DFT results

Al2 Ge2 Sr1 (P-3m1); PET-MAD-S 1.6 (machine-learned potential); volume: 23.2 Å³/atom
Ag1 Ni1 Sn2 (P-3m1); DFT (PBE); volume: 20.4 Å³/atom
C15 CaPd2; vdW-DF-C09; volume: 18.2 Å³/atom
rock salt titanium(III) nitride (Fm-3m); DFT (PBEsol); phonon-limited resistivity at 300 K: 14.2 μΩ cm; vs experiment: resistivity 21.7 μΩ cm (fcc, 293 K)
B2 ScAl (Pm-3m); DFT (PBEsol); phonon-limited resistivity at 300 K: 15.8 μΩ cm
B1 potassium fluoride; PET-OMAD-S (machine-learned potential); volume: 18.7 Å³/atom; vs experiment: volume 19.11 Å³/atom (diffraction)
tetragonal calcium wolframate; DFT (PBEsol); shear modulus (Hill average): 28.53 GPa; Young's modulus (Hill average): 76.65 GPa; elastic constant C11: 142.5 GPa; elastic constant C12: 70.48 GPa; elastic constant C13: 45.91 GPa; vs experiment: shear modulus 37.41 GPa (tetragonal, 293 K, Hill average of single-crystal elastic constants), Young's modulus 96 GPa, C11 141 GPa (scheelite, single crystal, 298 K), C12 55.4 GPa (single crystal, 293 K), C13 56.17 GPa (300 K, ultrasound velocities)
C2 Ge1 Si1 (P-6m2); r2SCAN+rVV10; volume: 15.1 Å³/atom
Al2 N1 P1 (R3m); PET-OMAD-S (machine-learned potential); formation energy: -0.69 eV/atom
cubic Ca3PCl3; GW (G₀W₀@PBEsol); calculated smallest direct gap: 3.378 eV
Cd1 O2 Zn1 (I4_1/amd); SevenNet-0 (machine-learned potential); formation energy: -1.16 eV/atom
D022-TiGa3 (I4/mmm); DFT (r2SCAN); resistivity times mean free path, ρλ (in the basal plane): 14.00 10⁻¹⁶ Ω m²; resistivity times mean free path, ρλ (along c): 15.23 10⁻¹⁶ Ω m²
beta-carborundum, -3% uniaxial strain along [001]; Tersoff (force field); energy relative to the unstrained cell: 8.854 meV/atom; uniaxial stress, positive in tension: -8.962 GPa
TaNbC (P3m1); DFT (r2SCAN); formation energy: -0.68 eV/atom
Al1 Ba1 Ge1 H1 (P3m1), at 4 GPa; DFT (PBEsol); shear modulus (Hill average): 47.16 GPa; Young's modulus (Hill average): 114.4 GPa; elastic constant C11: 159.7 GPa; elastic constant C12: 41.84 GPa; elastic constant C13: 41.05 GPa
Ti2AlC MAX phase, at 15 GPa; DFT (PBEsol); calculated band gap: 0.00 eV; vs experiment: Ti2AlC (MAX phase, P63/mmc) at ambient pressure: band gap 0 eV (a metal, no gap)